## Bi2O2Se in I4/mmm
r2SCAN meta-GGA results
volume: 18.6 A^3/atom
lab value: volume 18.49 Å³/atom (diffraction)

## Na2 Se2 Zn1 in No. 72
r2SCAN+rVV10 results
volume: 23.1 A^3/atom

## TmCoGe2 in Cmcm
r2SCAN meta-GGA results
volume: 17.0 A^3/atom

## K2CuCl5 in I4mm
optB86b-vdW results
volume: 26.1 A^3/atom

## Laves phase KBi$_2$
r2SCAN meta-GGA results
volume: 36.0 A^3/atom

## Ca1 Zn2 in No. 194
r2SCAN meta-GGA results
volume: 19.4 A^3/atom

## low-temperature orthorhombic La$_2$NiO$_4$
r2SCAN+U results
volume: 13.7 A^3/atom
lab value: volume 13.39 Å³/atom (diffraction)

## Pr2Ni in C2/m
r2SCAN meta-GGA results
volume: 27.3 A^3/atom

## Bi2 O14 Sr3 V3 in No. 2
r2SCAN meta-GGA results
volume: 14.6 A^3/atom

## Cu1 Hf1 in No. 11, non-spin-polarized
rev-vdW-DF2 results
volume: 16.8 A^3/atom

## Al3 C1 Hf3 in No. 227
r2SCAN meta-GGA results
volume: 16.4 A^3/atom

## Au2 Ge1 Hg1 Se1 Te3 in No. 8
r2SCAN+rVV10 results
volume: 29.2 A^3/atom

## As1 B1 O3 Sr3 in No. 194
r2SCAN+rVV10 results
volume: 19.4 A^3/atom

## Dy4ZnS2 in Cmcm
r2SCAN meta-GGA results
volume: 23.8 A^3/atom

## Sb1 Se4 Y5 in No. 71
r2SCAN+rVV10 results
volume: 24.8 A^3/atom

## C49 HfSi2 in Cmcm
r2SCAN+rVV10 results
volume: 16.1 A^3/atom
lab value: volume 16.23 Å³/atom (diffraction)